Computed values

Crystal	Space group	System	measured	Theory	Remark	Result
zinc-blende cadmium sulfide	F-43m	+4.5% shear strain between [110] and [001]	unstrained CdS (P63mc): thermal conductivity = 20 W/(m K) (300 K, approximate)	PBEsol	doubtful: two programs disagree under PBEsol	average lattice thermal conductivity at 300 K 14.45 W/mK; isotopically pure lattice thermal conductivity κ_pure at 300 K, averaged over x, y and z 15.18 W/mK
delafossite YCuO2	R-3m	+2.4% biaxial strain in the (0001) plane	-	PBEsol	doubtful	average lattice thermal conductivity at 300 K 15.65 W/mK; c-axis lattice thermal conductivity at 300 K 18.98 W/mK; isotopically pure lattice thermal conductivity κ_pure at 300 K, averaged over x, y and z 15.85 W/mK
CdZn2S3	I-4m2	-1.5% biaxial strain in the (001) plane	-	r2SCAN	-	average lattice thermal conductivity at 300 K 12.26 W/mK; basal-plane (⊥ c) lattice thermal conductivity at T = 300 K 13.68 W/mK; isotopically pure lattice thermal conductivity κ_pure at 300 K, averaged over x, y and z 13.09 W/mK
SnGeSi4	I-4m2	+1.2% shear strain between [110] and [001]	-	r2SCAN	doubtful: the differences between the cells may be largely numerical noise or rounding	average lattice thermal conductivity at 300 K 40.47 W/mK; basal-plane (⊥ c) lattice thermal conductivity at T = 300 K 47.02 W/mK; c-axis lattice thermal conductivity at 300 K 27.37 W/mK; isotopically pure lattice thermal conductivity κ_pure at 300 K, averaged over x, y and z 46.45 W/mK
Mg5ZnO6	P4/mmm	+2% biaxial strain in the (001) plane	-	r2SCAN	-	average lattice thermal conductivity at 300 K 17.80 W/mK; basal-plane (⊥ c) lattice thermal conductivity at T = 300 K 20.37 W/mK; c-axis lattice thermal conductivity at 300 K 12.65 W/mK; isotopically pure lattice thermal conductivity κ_pure at 300 K, averaged over x, y and z 18.39 W/mK
SnS2 (tin disulfide)	I-42d	-	SnS2 (P-3m1): thermal conductivity = 3.45 W/(m K) (nanostructure, 16 nm, in the basal plane, 295 K, microfabricated thermoelectric measurement platform)	PET-OMAD-S (machine-learned potential)	-	average lattice thermal conductivity at 300 K 1.570 W/mK; basal-plane (⊥ c) lattice thermal conductivity at T = 300 K 1.238 W/mK; c-axis lattice thermal conductivity at 300 K 2.233 W/mK; isotopically pure lattice thermal conductivity κ_pure at 300 K, averaged over x, y and z 1.590 W/mK
SrMg2Sb2	P-3m1	-	-	r2SCAN	-	average lattice thermal conductivity at 300 K 7.778 W/mK; basal-plane (⊥ c) lattice thermal conductivity at T = 300 K 7.980 W/mK; c-axis lattice thermal conductivity at 300 K 7.375 W/mK; isotopically pure lattice thermal conductivity κ_pure at 300 K, averaged over x, y and z 7.922 W/mK
MgHgZn2Te4	R3m	-	-	PBEsol	doubtful	average lattice thermal conductivity at 300 K 2.005 W/mK; isotopically pure lattice thermal conductivity κ_pure at 300 K, averaged over x, y and z 2.038 W/mK
B1 zinc oxide	-	-	ZnO (wurtzite, P63mc): thermal conductivity = 54 W/(m K) (300 K)	PBEsol	doubtful	average lattice thermal conductivity at 300 K 9.630 W/mK; isotopically pure lattice thermal conductivity κ_pure at 300 K, averaged over x, y and z 9.757 W/mK
α-quartz silica	-	-	thermal conductivity = 8.8 W/(m K) (quartz, 283 K, soil constituent), thermal conductivity = 6.69 W/(m K) (α-quartz, single crystal, in the basal plane), thermal conductivity = 10.8 W/(m K) (along c, 295 K, beam-offset square-pulsed source thermoreflectance)	PET-OMat-S (machine-learned potential)	-	average lattice thermal conductivity at 300 K 5.531 W/mK; basal-plane (⊥ c) lattice thermal conductivity at T = 300 K 4.331 W/mK; c-axis lattice thermal conductivity at 300 K 7.930 W/mK; isotopically pure lattice thermal conductivity κ_pure at 300 K, averaged over x, y and z 5.543 W/mK
thenardite-type cadmium orthosilicate	-	-	-	PET-MAD-S 1.6 (machine-learned potential)	-	average lattice thermal conductivity at 300 K 3.483 W/mK; isotopically pure lattice thermal conductivity κ_pure at 300 K, averaged over x, y and z 3.511 W/mK
Al2NP	Pmc2_1	at 8 GPa	-	PET-OMAD-S (machine-learned potential)	-	average lattice thermal conductivity at 300 K 46.28 W/mK; isotopically pure lattice thermal conductivity κ_pure at 300 K, averaged over x, y and z 46.29 W/mK
Mg2CdO3	P-3m1	-0.8% biaxial strain in the (10-10) plane	-	PET-MAD-S 1.6 (machine-learned potential)	-	average lattice thermal conductivity at 300 K 9.926 W/mK; basal-plane (⊥ c) lattice thermal conductivity at T = 300 K 11.02 W/mK; c-axis lattice thermal conductivity at 300 K 7.745 W/mK; isotopically pure lattice thermal conductivity κ_pure at 300 K, averaged over x, y and z 10.24 W/mK
rutile-type zirconia	-	at 8 GPa	ZrO2 (fluorite, Fm-3m) at ambient pressure: thermal conductivity = 2.1 W/(m K); ZrO2 (phase not stated) at ambient pressure: thermal conductivity = 2.09 W/(m K)	r2SCAN	doubtful: two programs disagree under PBEsol	average lattice thermal conductivity at 300 K 19.40 W/mK; c-axis lattice thermal conductivity at 300 K 23.25 W/mK; isotopically pure lattice thermal conductivity κ_pure at 300 K, averaged over x, y and z 19.66 W/mK
MgZnO2	I41/amd	-0.8% uniaxial strain along [001]	-	PET-MAD-S 1.6 (machine-learned potential)	-	average lattice thermal conductivity at 300 K 15.01 W/mK; basal-plane (⊥ c) lattice thermal conductivity at T = 300 K 15.03 W/mK; c-axis lattice thermal conductivity at 300 K 14.97 W/mK; isotopically pure lattice thermal conductivity κ_pure at 300 K, averaged over x, y and z 15.20 W/mK
2H-copper aluminum oxide	-	-	CuAlO2 (delafossite, R-3m): thermal conductivity = 3.5 W/(m K) (298 K), thermal conductivity = 3.5 W/(m K) (298 K, bulk material)	r2SCAN	-	average lattice thermal conductivity at 300 K 64.69 W/mK; basal-plane (⊥ c) lattice thermal conductivity at T = 300 K 57.04 W/mK; c-axis lattice thermal conductivity at 300 K 79.99 W/mK; isotopically pure lattice thermal conductivity κ_pure at 300 K, averaged over x, y and z 65.67 W/mK
InAl5PAs5	Pmm2	at 2 GPa	-	PET-OMAD-S (machine-learned potential)	-	average lattice thermal conductivity at 300 K 20.88 W/mK; isotopically pure lattice thermal conductivity κ_pure at 300 K, averaged over x, y and z 20.90 W/mK
TiSn3O8	C222	-	-	PET-OMat-S+D3(BJ) (machine-learned potential)	-	average lattice thermal conductivity at 300 K 9.929 W/mK; isotopically pure lattice thermal conductivity κ_pure at 300 K, averaged over x, y and z 10.04 W/mK
wurtzite-derived Mg2SbN3	-	-	-	PET-MAD-S 1.6 (machine-learned potential)	-	average lattice thermal conductivity at 300 K 39.26 W/mK; isotopically pure lattice thermal conductivity κ_pure at 300 K, averaged over x, y and z 40.79 W/mK
LuIn2Ga2N5	Imm2	-	-	PBEsol	doubtful	average lattice thermal conductivity at 300 K 38.23 W/mK; isotopically pure lattice thermal conductivity κ_pure at 300 K, averaged over x, y and z 39.45 W/mK
Hf3GeO8	C2/m	-	-	PET-MAD-S 1.6 (machine-learned potential)	-	average lattice thermal conductivity at 300 K 10.44 W/mK; isotopically pure lattice thermal conductivity κ_pure at 300 K, averaged over x, y and z 10.51 W/mK
InAl3P2As2	Amm2	+1.2% uniaxial strain along [100]	-	PET-OMat-S (machine-learned potential)	-	average lattice thermal conductivity at 300 K 21.96 W/mK; isotopically pure lattice thermal conductivity κ_pure at 300 K, averaged over x, y and z 22.00 W/mK
zinc-blende gallium antimonide	-	-	thermal conductivity = 0.35 W/(cm K) (zincblende, 300 K)	r2SCAN	-	average lattice thermal conductivity at 300 K 38.19 W/mK; isotopically pure lattice thermal conductivity κ_pure at 300 K, averaged over x, y and z 39.20 W/mK
ScAlN2	P3m1	-1.5% uniaxial strain along [11-20]	-	PET-MAD-S 1.6 (machine-learned potential)	-	average lattice thermal conductivity at 300 K 65.80 W/mK; basal-plane (⊥ c) lattice thermal conductivity at T = 300 K 72.39 W/mK; c-axis lattice thermal conductivity at 300 K 52.63 W/mK; isotopically pure lattice thermal conductivity κ_pure at 300 K, averaged over x, y and z 65.83 W/mK